DFT (LDA) gives a two-dimensional (2D) nanosheet of S5Se3Sn4 (remark: doubtful) an ionization potential of 6.29 eV.
Experimentally, BSc3Sn (Pm-3m) has a volume of 19.10 Å³/atom (diffraction). PET-MAD-S 1.6 (machine-learned potential) predicts that BSc3Sn (space group Pm-3m) has a volume of 20.0 Å³ per atom.
DFT-PBE gives a two-dimensional (2D) nanosheet of zirconium diselenide (+2.4% uniaxial strain along a shortest lattice vector, other dimensions held) an ionization potential of 5.67 eV.
rSCAN gives ZrMoP (space group P-62m) (+1.6% biaxial strain in the (0001) plane) a density of states at the Fermi level of 0.384 states/eV per atom.
DFT (LDA) gives MnFeAs (space group P-62m) a net moment of 1.42 μB per atom.
PET-OMat-S (machine-learned potential) gives FeMnNi2 (space group Cmmm) (-1.2% biaxial strain in the (100) plane) an energy relative to the unstrained cell of 2.764 meV/atom and a mean in-plane stress, positive in tension of -3.277 GPa.
rSCAN predicts that a two-dimensional (2D) nanosheet of CIY has a work function of 4.51 eV.
rVV10 predicts that Ga4S2SeTe (space group P3m1) has a volume of 25.4 Å³ per atom.
PET-MAD-S 1.6 (machine-learned potential) predicts that Co2Mo2NiSi4 (space group P3m1) (-1.5% biaxial strain in the (0001) plane) has a volume of 13.3 Å³ per atom.
PET-MAD-S 1.6 (machine-learned potential) predicts that C5GeSi5Sn (space group Pm) (+2% biaxial strain in the (001) plane, other dimensions held) has an energy relative to the unstrained cell of 12.08 meV/atom and a mean in-plane stress, positive in tension of 7.438 GPa.
rVV10 predicts that SnZnS2 (space group Pm) (-1% uniaxial strain along [100]) has a longest distance from Sn to its first shell of neighbours of 2.706 Å and a mean transverse strain of 0.165 %.
GFN1-xTB (tight binding) gives TaSi3C2Ge2 (space group P3m1) a volume of 15.4 Å³ per atom.